First-principles data

When ZrPtS$_4$ [P2/m] ((100) biaxial strain, ε$_∥$ = +1.5%, ε$_⊥$ = 0) is calculated with r2SCAN, the theoretical band gap E$_g$ is 0.90 eV.
We ran PBE+D3(BJ)+SOC on a nanosheet of InTe (indium(II) telluride) and found that its IP is 5.28 eV.
We ran PET-OMat-S (machine-learned potential) on rock-salt SnSe [Fm-3m] and found that its volume is 27.8 Å3/atom. Experiment gives SnSe (Fm-3m) a volume of 27.27 Å³/atom (diffraction).
When CoPdSi$_2$ [P2$_1$] (-1.6% equibiaxial strain in (001)) is calculated with PET-OMat-S (machine-learned potential), the volume is 12.5 Å3/atom.
We ran HSE03 on ordered Ba$_{0.5}$Sr$_{0.5}$PtO$_3$ [P$\bar{6}$m2] (P = 5 GPa) and found that its theoretical minimum direct band gap is 3.497 eV.
When Ba2ZrSnO6 [Fm-3m] is calculated with PBEsol, the unit-cell edge length a is 8.307 angstrom, the calculated density is 6.727 g/cm^3 and the average nearest-neighbor distance ⟨d$_{NN}$⟩ is 2.246 angstrom.
We ran PET-OMat-S (machine-learned potential) on Ag$_5$Pd$_3$ [I4/mmm] (remark: without LO-TO splitting) and found that its maximum zone-center phonon frequency (no LO-TO splitting) is 182 cm^-1.
We ran PET-MAD-S 1.6 (machine-learned potential) on ordered InTe$_{0.6}$S$_{0.4}$ [I4/mmm] and found that its frequency of the lowest Γ-point optical mode (negative values denote imaginary frequencies) is -63.16 cm^-1.